Computed values

1. Rb$_2$HfBr$_6$ (#186): r2SCAN+rVV10 calculated energy gap 3.52 eV
2. Sc3ZrIn2N2 (P3m1): r²SCAN net magnetic moment μ 0.00 μ_B/atom
3. SrPtSb (#187): r2SCAN+rVV10 ΔE$_f$ -1.06 eV/atom
4. half-Heusler LiMgSb: rev-vdW-DF2 mass density 3.48 g/cc, signed distance to the hull of all other phases (positive above) -81 meV/atom
5. Li$_2$TiVN$_3$ (#160): r²SCAN net magnetic moment μ 0.00 μ_B/atom
6. Li$_2$IrC (#191): r2SCAN+rVV10 mass density 7.41 g/cc, cohesive energy 4.47 eV/atom, DOS at the Fermi level 0.541 per eV per atom
7. PbSn2As3 (C2/m): r2SCAN+rVV10 mass density 6.54 g/cc, signed distance to the hull of all other phases (positive above) 81 meV/atom, cohesive energy 3.22 eV/atom, DOS at the Fermi level 0.06 per eV per atom
8. KNaSiF$_6$ (#149): r²SCAN calculated energy gap 7.90 eV
9. ZrCl$_4$ (#13): r2SCAN+D4 calculated energy gap 4.06 eV
10. NaCl-type ZrAs: GGA-PBEsol ω$_{log}$ 13.2 meV, λ$_L$ (clean limit) 43 nm, coherence length ξ of the defect-free superconductor 104 nm, superconducting gap variation over the Fermi surface 71 %, λ × mean-squared phonon energy 192 meV², depairing critical current density in the clean limit 51 MA/cm²
11. MgZn2-type KAu$_2$: isotropic Eliashberg theory in PBEsol T$_c$ (isotropic Migdal–Eliashberg) 0.0 K
12. Ag2BaO2 (I41/amd), element: Ba: PET-OMAD, harmonic, on a structure that the potential relaxed and DFT didn't frequency of the softest zone-centre optic mode with a machine-learning interatomic potential (negative when imaginary) 53 cm^-1, highest Γ-point phonon frequency without LO-TO splitting (machine-learning potential) 523 cm^-1, lowest phonon frequency at cell-doubling wavevectors from a machine-learning potential (negative if imaginary) 33 cm^-1, most negative phonon frequency (MLIP, 0 if no imaginary modes) 0 cm^-1, maximum phonon frequency (machine-learning potential) 545 cm^-1, mean phonon frequency ⟨ω⟩ (MLIP) 198 cm^-1
13. ZrB$_{12}$ (#225), wavelength: 633, thickness: 10: r2SCAN, for the best-conducting or the mean polarisation lowest plasmon energy ħω_p (highest-conductivity or averaged polarization) 1.97 eV
14. Li5Al6H4 (P-3m1): r2SCAN+rVV10 mass density 1.89 g/cc, signed distance to the hull of all other phases (positive above) 34 meV/atom, cohesive energy 2.91 eV/atom, DOS at the Fermi level 0.18 per eV per atom
15. MgTiCl6 (R-3): r2SCAN+rVV10 with independent particles and G0W0's gap, at long wavelengths independent-particle birefringence Δn in the long-wavelength limit 0.027, independent-particle refractive index in the long-wavelength limit 2.03
16. chalcopyrite MgSnP$_2$: r²SCAN average volume per atom 25.0 Å³ per atom
17. Li$_2$CaIn (#225): r2SCAN+rVV10 mass density 3.21 g/cc, signed distance to the hull of all other phases (positive above) -8 meV/atom, cohesive energy 2.37 eV/atom, DOS at the Fermi level 0.65 per eV per atom
18. ScNb$_2$Ru$_3$ (#164): PBEsol with the coupling to phonons linear specific heat coefficient 12.85 mJ/(mol K²)
19. LiGeBO4 (I-4): a calculation of effective masses (r2SCAN on HSE06's structure, without spin-orbit coupling) hole effective mass in the lightest direction 3.99 m_e, highest hole effective mass in any crystal direction 9.95 m_e, separation ΔE between the top valence band and the next lower band at the hole band edge 0.35 eV, minimum interband spacing to the next-higher band over near-edge electron states 2.88 eV, minimum VB1–VB2 splitting over states near the VBM 0.00 eV
20. BaMgSnSe$_4$ (#82): r2SCAN+rVV10, averaged at 300 K mean hole effective mass m$_h$* 1.06 m_e
21. CePdBi (#216): r2SCAN+rVV10 (remark: the magnetic order is undecided) highest magnetic moment on any atom 0.98 μ_B, magnetization 0.00 T, E(lowest non-FM order) − E(FM) 0.0 meV per magnetic atom
22. CaMn$_2$AsP (#11): r2SCAN+rVV10 highest hole effective mass in any crystal direction 1.36 m_e, separation ΔE between the top valence band and the next lower band at the hole band edge 0.02 eV, minimum interband spacing to the next-higher band over near-edge electron states 0.12 eV, minimum VB1–VB2 splitting over states near the VBM 0.01 eV, abs(E$_c$↑ − E$_c$↓) 0.00 eV, depth of the highest opposite-spin valence state below the valence band maximum 0.00 eV
23. BaSrMgTeO$_6$ (#216): HSE calculated energy gap 4.18 eV
24. Ta$_6$IrSi (#200): r²SCAN ΔE$_f$ -0.40 eV/atom
25. CsHgCl (#129): HSE calculated smallest valence-to-conduction band separation at the same k-point 1.97 eV, mass density 4.79 g/cc, signed distance to the hull of all other phases (positive above) 76 meV/atom
26. NaSrNi$_2$N$_2$ (#123): r²SCAN average volume per atom 16.2 Å³ per atom
27. Na$_2$(BF$_4$)(BH$_4$) (#156): r2SCAN, of the electrons alone, at long wavelengths refr. index 1.375, n$_{max}$ − n$_{min}$ 0.012
28. La$_2$O$_3$ (#36): r²SCAN average volume per atom 17.0 Å³ per atom; vs lab value: La2O3 (Ia-3): volume 18.62 Å³/atom (diffraction)
29. Cu$_5$In$_6$ (#123): GGA-PBE calculated energy gap 0.00 eV
30. Mg$_2$Rh (#139): GGA-PBEsol ΔE$_f$ -0.37 eV/atom
31. Lu3MnPd4 (Im-3m): r²SCAN average volume per atom 18.7 Å³ per atom
32. GaSiSe3 (R-3): r²SCAN average electron effective mass 0.41 m_e